compound & space group & system & functional & remark & theoretical band gap [eV] & lab value \\
\hline
Zn5Si & P-62m, No. 189 & - & DFT (r2SCAN) & - & 0.00 & - \\
scheelite LuVO4 & - & +0.5% equibiaxial strain in (110) & r2SCAN+D3(BJ)-ATM & - & 2.92 & unstrained LuVO4 (I41/amd): band gap 3.87 eV (luminescence excitation spectra) \\
RhPd5 & P4/mmm & -2% biaxial strain in the (100) plane & hybrid DFT (HSE06) & - & 0.00 & - \\
YInI4 & C2/m, No. 12 & - & DD-RSH-CAM & - & 2.39 & - \\
Au2RuBr6 & R-3, No. 148 & in the Ag2RuBr6 lattice & optB88-vdW & - & 0.00 & - \\
ordered Ga0.5In0.5N & Pmn21, No. 31 & in the ScInN2 lattice & TPSSh & - & 0.45 & Ga0.5In0.5N (alloy, wurtzite, P63mc): band gap 1.75 eV (film, 295 K, optical absorption) \\
CaMg2Al2Se6 & P1 & - & B3PW91 & - & 3.24 & - \\
Hf2PtS5Se & P3m1, No. 156 & uniaxial strain ∥ [1-100]: +2%, transverse dimensions constant & DD-RSH-CAM & - & 1.33 & - \\
ordered Mg0.5Zn0.5O & Cmmm, No. 65 & - & r2SCAN0 & - & 4.79 & Mg0.5Zn0.5O (alloy): band gap 4.5 eV (film, metastable solid solution) \\
CsCu & Pm-3m & - & hybrid DFT (HSE06) & - & 0.00 & - \\
LaTeF & R-3m, No. 166 & - & LAK & - & 1.46 & - \\
Cu2In2STeSe2 & C2 & - & MS1 & doubtful: the gap is so narrow that the bands may be crossed or inverted & 0.12 & - \\
LaYGaZn & F-43m & - & hybrid DFT (HSE06) & - & 0.00 & - \\
CdZn5S4Te2 & Cm, No. 8 & - & PBEsol+D3(BJ) & - & 0.73 & - \\
CaLaAsS & R3m & - & hybrid DFT (HSE06) & - & 1.21 & - \\
Ti4CAs2N & P-3m1, No. 164 & in the Ti4CSb2N lattice & hybrid DFT (HSE06) & - & 0.00 & - \\